Calculations on Sr2PtAu in P21/m with DFT-r2SCAN yield a principal component of the electric field gradient at the platinum site of 11.7 ×10²¹ V/m², a Pt-site field-gradient asymmetry parameter of 0.38, a principal component of the electric field gradient at the gold site of 18.3 ×10²¹ V/m², an Au-site field-gradient asymmetry parameter of 0.58, a magnitude of the Au quadrupole coupling constant of 242 MHz and a highest pure quadrupole resonance frequency of gold of 128 MHz. With r2SCAN+rVV10 shifted to the HSE06 gap, we obtain for Rb8I3Br4 in C2/m, monoclinic a zero-frequency electronic refractive index of 1.94, an ε_inf of 3.77, a real part of the complex refractive index at 589 nm of 1.41, a Δn(λ → ∞) of 0.080, a birefringence (λ = 589 nm) of 0.197 and a direct optical absorption onset E_onset at 1 μm⁻¹ of 0.74 eV. With r2SCAN with HSE06 band edges, we obtain for W on Ta's site in SrLaMgTaO6 in Pc a luminescence band width at 300 K for capture of a hole by the defect with charge 0 of 0.68 eV. Calculations on Ge_{i} in Sr2Ge3O8 in C2/m, monoclinic (growth conditions most conducive to defect formation) with r2SCAN with HSE06 band edges yield a defect formation energy of the +1 charge state for EF at the valence band edge of 0.71 eV. With r2SCAN with HSE06 band edges, we obtain for F_{O} in TiZrBa2O6 in Fm-3m, cubic (growth conditions most conducive to defect formation) (remark: further charges may be stable) a defect formation energy of the 0 charge state for EF at the valence band edge of 0.30 eV. With DFT-r2SCAN, we obtain for InAuSr3 in C2/m, monoclinic a magnetization M of 0.00 μB/atom. Calculations on Mg_{In} in InYF6 in Fm-3m, cubic (growth conditions most conducive to defect formation) with r2SCAN with HSE06 band edges (remark: further charges may be stable) yield a defect formation energy of the 0 charge state for EF at the valence band edge of 1.18 eV. With r2SCAN+rVV10, we obtain for Ba8N2S in C2/m, monoclinic an electronic DOS g(EF) of 0.18 per eV per atom and a bare Sommerfeld coefficient of 4.7 mJ/(mol K²). Calculations on the F-43m ZnSe(100)/Fd-3m C(100) heterojunction with r2SCAN+rVV10 with HSE06 band edges yield a band offset VBM(film) − VBM(substrate) of 0.08 eV and a band offset CBM(film) − CBM(substrate) of -2.89 eV. Calculations on Pb3Pt2RhCe2Ca in Amm2, orthorhombic with DFT-r2SCAN yield a principal component of the electric field gradient at the platinum site of 41.3 ×10²¹ V/m² and a Pt-site field-gradient asymmetry parameter of 0.21. With DFT-r2SCAN, we obtain for Au-197 Moessbauer spectrometry of AuCu6Pt3 in P21/m, monoclinic a gold quadrupole splitting Δ of 0.59 mm/s, a principal component of the electric field gradient at the gold site of 5.56 ×10²¹ V/m² and an Au-site field-gradient asymmetry parameter of 0.10. Calculations on ZnCu2GeSe2S2 in Pmn21, orthorhombic with GW (G₀W₀@r2SCAN) yield a calculated band-gap energy of 1.46 eV. In the lab, ZnCu2GeSe2S2 (alloy, I-4) shows a band gap of 1.69 eV (film, external quantum efficiency edge). Calculations on AlVO3 in P-1 with DFT-r2SCAN yield a Néel temperature of 84 K, a mean-field transition temperature TMF of 185 K, a paramagnetic Curie temperature θp of -98 K, a spin-wave bandwidth of 66 meV, a speed of the fastest magnons of 17 km s⁻¹ and a lowest magnon velocity of 2.3 km s⁻¹. With r2SCAN with spin–orbit coupling, we obtain for PbAg2GeS4 in Ama2, orthorhombic (remark: The undoped crystal's own electrons and holes change the coefficient by 10 μV/K or more up to 10¹⁸ per cm³ at 900 K, and the second set's often at heavier doping and lower temperature too. Those values hang on the gap, and on giving electrons and holes the same relaxation time. r2SCAN usually makes a gap too narrow) an undoped Seebeck coefficient at 600 K of 2 μV/K. Calculations on O on F's site in elpasolite Cs2NaScF6 in Fm-3m (in the growth that favours it most) with r2SCAN with HSE06 band edges yield a defect formation energy of the +1 charge state for EF at the valence band edge of -0.17 eV. Calculations on p-type conduction in inverse perovskite Sr3GeO in Pnma, orthorhombic with r2SCAN with spin–orbit coupling (remark: The undoped crystal's own electrons and holes change the coefficient by 10 μV/K or more up to 10¹⁸ per cm³ at 600 K and up to 10¹⁹ at 900 K, and the second set's often at heavier doping and lower temperature too. Those values hang on the gap, and on giving electrons and holes the same relaxation time. r2SCAN usually makes a gap too narrow. HSE06 gives these bands a gap of 0.70 eV) yield a Seebeck coefficient α for a doping density of 1e+21/cm³ at 600 K of 57 μV/K. With r2SCAN shifted to the HSE06 gap, we obtain for Ag6CaF12 in P-1, triclinic a zero-frequency electronic refractive index of 2.16, an ε_inf of 4.76, a real part of the complex refractive index at 589 nm of 1.40, a Δn(λ → ∞) of 0.690, a birefringence (λ = 589 nm) of 0.351 and a direct optical absorption onset E_onset at 1 μm⁻¹ of 1.62 eV. With evGW0, we obtain for tetragonal silver gallium sulfide (geometry: r2SCAN) a calculated minimum vertical gap between the valence and conduction bands of 2.77 eV. When it is measured, the band gap is 2.7 eV (77 K, photoluminescence excitation). Calculations on CdZn4Se5 in I-4m2 with DFT-r2SCAN yield a square root of the c-axis mean-square displacement (MSD) of Cd at 298 K of 0.127 Å, a root-mean-square displacement of cadmium perpendicular to the c axis at 298 K of 0.134 Å, a square root of the c-axis mean-square displacement (MSD) of Zn at 298 K of 0.121 Å, a root-mean-square displacement of zinc perpendicular to the c axis at 298 K of 0.116 Å, a square root of the c-axis mean-square displacement (MSD) of Se at 298 K of 0.106 Å and a root-mean-square displacement of selenium perpendicular to the c axis at 298 K of 0.103 Å. With DFT-r2SCAN, we obtain for Au2FeSc3 in P4/mmm, tetragonal a principal component of the electric field gradient at the gold site of -9.64 ×10²¹ V/m², an Au-site field-gradient asymmetry parameter of 0.00, a magnitude of the Au quadrupole coupling constant of 128 MHz and a highest pure quadrupole resonance frequency of gold of 63.8 MHz. Calculations on MnZn2O3 in Cc, monoclinic with r2SCAN+U yield a root-mean-square displacement of Zn along one axis at 0 K of 0.044 Å, a root-mean-square displacement of Mn along one axis at 0 K of 0.047 Å and a root-mean-square displacement of O along one axis at 0 K of 0.056 Å. Calculations on NiIrGe2 in P21/m with DFT-r2SCAN yield a magnitude of the Ir quadrupole coupling constant of 323 MHz and a highest pure quadrupole resonance frequency of iridium of 163 MHz. With r2SCAN+rVV10, we obtain for ordered Mg0.5Hg0.5Te in P-4m2, tetragonal a root-mean-square displacement of Mg along one axis at 0 K of 0.065 Å, a root-mean-square displacement of Hg along one axis at 0 K of 0.048 Å and a root-mean-square displacement of Te along one axis at 0 K of 0.044 Å. Calculations on Au-197 Moessbauer spectrometry of Bi2Au2Na3K in Pm, monoclinic with r2SCAN+rVV10 yield a gold quadrupole splitting Δ of -4.08 mm/s, a principal component of the electric field gradient at the gold site of -36.3 ×10²¹ V/m² and an Au-site field-gradient asymmetry parameter of 0.60.